Simulation summary

| Crystal | Symmetry | Case | Functional | Remark | Highest phonon wavenumber at q = 0 (without LO–TO splitting) [cm⁻¹] | measured |
|---|---|---|---|---|---|---|
| orthorhombic intermetallic NiMgGa | Amm2, No. 38 | - | DFT (PBEsol) | without LO-TO splitting | 360 | - |
| tetragonal SnSiSe4 | I-4, No. 82 | - | DFT (r2SCAN) | without LO-TO splitting | 427 | - |
| trigonal SnTaAsO6 | P312, No. 149 | - | DFT (r2SCAN) | without LO-TO splitting | 778 | - |
| rutile germanium(IV) oxide | P4_2/mnm, No. 136 | +2.25% [001]/[110] shear strain | rigid-ion Morse (force field) | without LO-TO splitting | 976 | unstrained GeO2 (rutile, P42/mnm): highest zone-centre phonon = 870 cm⁻¹ (B2g Raman) |
| infinite-layer CaCuO2 | - | biaxial ε∥ = +1%, (100) plane | DFT (PBEsol) | without LO-TO splitting | 621 | CaCuO2 (infinite-layer, P4/mmm): highest zone-centre phonon = 573 cm⁻¹ (film, 300 K, infrared reflectivity) |
| hexagonal intermetallic LaCuIn | P6_3/mmc, No. 194 | - | DFT (PBEsol) | without LO-TO splitting | 166 | - |
| trigonal Ga4Te3Se | P3m1, No. 156 | +0.75% [0001]/[11-20] shear strain | rVV10 | without LO-TO splitting | 270 | - |
| tetragonal zirconium monotelluride | P4/nmm, No. 129 | - | r2SCAN+D3(BJ) | without LO-TO splitting | 204 | - |